## Si2As2O (I4/mmm)
DFT-PBE results
V/N: 22.1 Å³ per atom

## anatase titanium(IV) oxide (I4₁/amd, tetragonal)
DFT (LDA) results
V/N: 11.1 Å³ per atom
experimental value: volume = 11.35 Å³/atom (298 K, diffraction)

## MoZrP₂ (Imm2, orthorhombic), +0.5% strain applied along the [001] axis
DFT-PBEsol results
V/N: 16.0 Å³ per atom

## Sn₂Si₃CGe₄ (R3m, rhombohedral), at 6 GPa
PET-OMAD-S (machine-learned potential) results
V/N: 20.0 Å³ per atom

## ZnAuMn₂ (P4/mmm, tetragonal)
DFT-PBEsol results
V/N: 14.4 Å³ per atom

## B2AsSb (P3m1), -2.4% biaxial strain in the (0001) plane
PW91 results
V/N: 15.8 Å³ per atom

## K4BiAsO5 (Amm2)
rev-vdW-DF2 results
V/N: 21.4 Å³ per atom

## BiHg₂Cl (R3m, rhombohedral)
DFT (LDA) results
remark: doubtful: it relaxed to a cell whose proportions differ from the given one's by over 8%
V/N: 27.8 Å³ per atom

## ordered InP₀.₅As₀.₅ (R3m, rhombohedral)
SevenNet-l3i5 (machine-learned potential) results
V/N: 28.0 Å³ per atom

## MoWCSi (Pmm2, orthorhombic)
PET-OMAD-S (machine-learned potential) results
V/N: 12.7 Å³ per atom

## Mn₂YbSb₂ (P-3m1, trigonal), -3% (0001) biaxial strain
r2SCAN+rVV10 results
V/N: 24.6 Å³ per atom
experimental value: unstrained Mn2YbSb2 (P-3m1): volume = 26.35 Å³/atom (diffraction)

## AlBN2 (P-6m2), at 4 GPa
DFT (LDA) results
V/N: 10.7 Å³ per atom